First-principles data

HSE06@PBE run on monoclinic Rb3Ge3Br2ClI6 (space group Cm) finished: calculated band gap = 1.0 eV
r2SCAN run on trigonal Cd2ZnSe2Te (11-20) surface (space group P3m1), 4.4 Å slab finished: electron affinity = 3.5 eV
PBEsol run on orthorhombic ordered Si0.5Ge0.5 (space group Imm2), neutral Si-on-Ge antisite defect (site 5 of 5), 30-atom cell, Si-rich growth conditions finished: formation energy = 0.0 eV
r2SCAN+D4 run on rhombohedral Sb2SeTe2 (space group R3m), two-dimensional crystal, 1-layer (remark: doubtful) finished: electron affinity = 4.6 eV
PBE run on hexagonal Cd3Sc (space group P6_3/mmc) finished: density of states within about 0.4 eV of the Fermi level = 0.591 states/eV per atom
PBE run on rhombohedral AgAu (10-10) surface (space group R-3m), 5.9 Å slab finished: surface energy = 0.8 J/m²
r2SCAN run on rhombohedral In (space group R-3m), neutral interstitial In, 27-atom supercell, elemental reference states (remark: doubtful: the cell, or its vacuum, may be too small for this result) finished: formation energy = 0.4 eV
PBE run on rhombohedral AlGaO3 (11-20) surface (space group R-3), 7.3 Å slab (remark: doubtful: it includes the strain energy of another functional's geometry) finished: surface energy = 1.7 J/m²
LDA+U run on wurtzite CuCl (10-10) surface, 6.6 Å slab finished: electron affinity = 4.3 eV
PBE+D3(BJ) run on trigonal WSeS (space group P-3m1), two-dimensional crystal, 2L finished: ionization potential = 5.6 eV
HSE06@PBE run on BO2N (space group Pmm2) finished: calculated band gap = 2.5 eV
r2SCAN run on MnO (space group R-3m) finished: largest spin moment on one atom = 4.173 μB [experiment: ordered moment 4.45 μB (AF rB1 (rhombohedrally distorted B1), for Mn)]
vdW-DF-C09 run on rhombohedral GaS (space group R-3m), two-dimensional crystal, 3L finished: calculated band gap = 1.9 eV [experiment: GaS (3-layer polytype, R-3m): band gap 2.55 eV (film, room-temperature photoluminescence)]
r2SCAN run on HfTaRu2O8 (space group C2/m) finished: volume = 11 Å³ per atom
rev-vdW-DF2 run on SrSi (space group Cmcm) (remark: doubtful: it includes the strain energy of another functional's geometry) finished: formation energy = -0.5 eV per atom [experiment: formation enthalpy -103.4 kJ/mol (powder, 298 K, Knudsen effusion mass spectrometry and weight loss)]
rev-vdW-DF2 run on orthorhombic NbTiZrN3 (010) surface (space group Imm2), 6.6 Å slab finished: density of states within about 0.2 eV of the Fermi level = 0.407 states/eV per atom
PBEsol run on hexagonal Cr2Ta (10-10) surface (space group P6_3/mmc), 4.2 Å slab (remark: doubtful) finished: surface energy = 3.6 J/m²
PBE run on hcp Cu (0001) surface, 12.5 Å slab finished: density of states within about 0.2 eV of the Fermi level = 0.331 states/eV per atom
RPBE run on orthorhombic Ti3NbC4 (space group Pmmm) finished: density of states within about 0.4 eV of the Fermi level = 0.242 states/eV per atom
revPBE run on orthorhombic NbTaSc2O8 (001) surface (space group Immm), 6.8 Å slab (remark: doubtful: it includes the strain energy of another functional's geometry) finished: surface energy = 0.2 J/m²
LDA run on Se (space group P3121), neutral O interstitial, 27-atom cell, from the pure elements (remark: doubtful: it includes the strain energy of another functional's geometry) finished: formation energy = -0.4 eV
PBE+D3(BJ) run on cuprite Cu2O, Mg on the Cu site, dopant: Mg, 25% (remark: doubtful) finished: net spin moment of the cell = 0.000 μB, largest spin moment on one atom = 0.000 μB
PBEsol run on tetragonal Ir3V (100) surface (space group I4/mmm), 9.5 Å slab finished: density of states within about 0.2 eV of the Fermi level = 1.048 states/eV per atom
PBEsol run on PtSnNbSe5S, two-dimensional crystal finished: formation energy = -0.5 eV per atom